First-principles data

Calculations on monoclinic SnGeSTe (No. 6) with DFT-HSE06 (remark: doubtful: it includes the strain energy of another functional's geometry) yield a formation energy of -0.19 eV atom⁻¹.
With DFT-PBEsol, we obtain for monoclinic Sb$_3$Se$_2$S$_2$ (No. 12) a formation energy of -0.15 eV atom⁻¹.
With DFT-PBEsol, we obtain for Ti2P (Pnma) a formation energy of -1.17 eV atom⁻¹.
With DFT (LDA), we obtain for rhombohedral Al$_3$Pd$_4$Hf (No. 166) (remark: doubtful: it includes the strain energy of another functional's geometry) a formation energy of -0.83 eV atom⁻¹.
With DFT (LDA), we obtain for orthorhombic AlGa$_2$Sb$_2$As (No. 20) (remark: doubtful: it includes the strain energy of another functional's geometry) a formation energy of -0.21 eV atom⁻¹.
With DFT (LDA), we obtain for monoclinic Ge$_2$SnTe$_4$ (No. 12) (remark: doubtful: it includes the strain energy of another functional's geometry) a formation energy of -0.07 eV atom⁻¹.
Calculations on orthorhombic Zn$_3$BeSeTe$_3$ (No. 38) with DFT-r2SCAN yield a formation energy of -0.60 eV atom⁻¹.
Calculations on hexagonal Cu$_{15}$Pt (No. 187) with rVV10 (remark: doubtful: it includes the strain energy of another functional's geometry) yield a formation energy of 0.01 eV atom⁻¹.
Calculations on rhombohedral Zn$_2$Cd$_5$Se$_2$Te$_5$ (No. 160) with SevenNet-0 (machine-learned potential) yield a formation energy of -0.50 eV atom⁻¹.
With DFT-r2SCAN, we obtain for trigonal AlBNP (No. 156) a formation energy of -0.62 eV atom⁻¹.
With DFT-HSE06, we obtain for NiAuCu2In8 (I4/mmm) a formation energy of -0.14 eV atom⁻¹.
Calculations on tetragonal IrCa$_2$O$_4$ (No. 139) with DFT-r2SCAN yield a formation energy of -2.13 eV atom⁻¹.
Calculations on rhombohedral Al$_2$In$_3$As$_5$ (No. 160) with PET-OMat-S (machine-learned potential) yield a formation energy of -0.31 eV atom⁻¹.
Calculations on rhombohedral PbZrSr$_2$O$_6$ (No. 146) with DFT-PBEsol yield a formation energy of -2.58 eV atom⁻¹.
When Ti2Ag (I4/mmm) is measured, the formation enthalpy is -6.901 kJ/mol (powder, direct synthesis calorimetry). With DFT-PBEsol, we obtain for Ti2Ag (I4/mmm) a formation energy of -0.08 eV atom⁻¹.
Calculations on monoclinic Au$_2$Sc$_3$Si$_4$ (No. 12) with SevenNet-l3i5 (machine-learned potential) yield a formation energy of -0.66 eV atom⁻¹.
With WC, we obtain for tetragonal Al$_5$CoFe$_4$ (No. 123) (remark: doubtful: it includes the strain energy of another functional's geometry) a formation energy of -0.40 eV atom⁻¹.
Calculations on orthorhombic Al$_6$P$_4$SbAs (No. 21) with PET-OMAD-S (machine-learned potential) yield a formation energy of -0.44 eV atom⁻¹.
With PET-OMat-S (machine-learned potential), we obtain for monoclinic Al$_5$Ni$_2$Ru$_3$ (No. 10) a formation energy of -0.70 eV atom⁻¹.
With MACE-MPA-0 (machine-learned potential), we obtain for Sr2RhCoN (P4/mmm) a formation energy of 0.02 eV atom⁻¹.
Calculations on tetragonal Hg$_3$S$_2$Se (No. 115) (P-4m2 order with 44% unlike pairs) with PBEsol+D3 (remark: doubtful: it includes the strain energy of another functional's geometry) yield a formation energy of -0.26 eV atom⁻¹.
Calculations on monoclinic C$_{22}$Cl$_{14}$ (No. 12) with rVV10 yield a formation energy of -0.04 eV atom⁻¹.
With DFT-PBEsol, we obtain for trigonal Zn$_2$Hg$_4$Se$_5$Te (No. 156) a formation energy of -0.29 eV atom⁻¹.
Calculations on tetragonal W$_2$LaSi$_2$C (No. 123) with DFT-HSE06 (remark: doubtful: it includes the strain energy of another functional's geometry) yield a formation energy of -0.43 eV atom⁻¹.
Experimentally, InAu (phase not stated) has a formation enthalpy of -10.8 kcal/mol (298.15 K). Calculations on monoclinic InAu (No. 11) with DFT (LDA) (remark: doubtful: it includes the strain energy of another functional's geometry) yield a formation energy of -0.23 eV atom⁻¹.
Calculations on Zr2SSe3 (Pmm2) with rVV10 yield a formation energy of -1.24 eV atom⁻¹.
With PET-OMat-S (machine-learned potential), we obtain for monoclinic Bi$_2$InAg$_2$ (No. 11) a formation energy of 0.07 eV atom⁻¹.
Calculations on triclinic In$_2$Ag$_5$ (No. 2) with DFT-PBEsol yield a formation energy of -0.05 eV atom⁻¹.
With DFT-PBEsol, we obtain for SrAgGa3 (I4mm) a formation energy of -0.40 eV atom⁻¹.
Calculations on tetragonal Ni$_7$SiAs$_2$ (No. 139) with DFT-PBEsol yield a formation energy of -0.35 eV atom⁻¹.
Calculations on LuCuSn2 (P4/nmm) with DFT-r2SCAN yield a formation energy of -0.40 eV atom⁻¹.
With PET-OMat-S (machine-learned potential), we obtain for tetragonal VBe$_{12}$ (No. 139) a formation energy of -0.13 eV atom⁻¹.